We ran rVV10 on C32H16B2Co2O8 [No. 2] (+2.4% uniaxial strain along [100]) and found that its lattice parameter a is 9.458 Å, its b is 12.23 Å, its c lattice constant is 12.56 Å, its D_calc is 1.603 g/cm³, its mean nearest-neighbour distance is 1.199 Å and its minimum first-shell coordination distance d_min of C is 1.087 Å. Experiment gives C32H16B2Co2O8 (P-1) a = 9.226, b = 12.609, c = 12.694 Å (single crystal, 93 K, single-crystal X-ray diffraction, on the paper's own axes).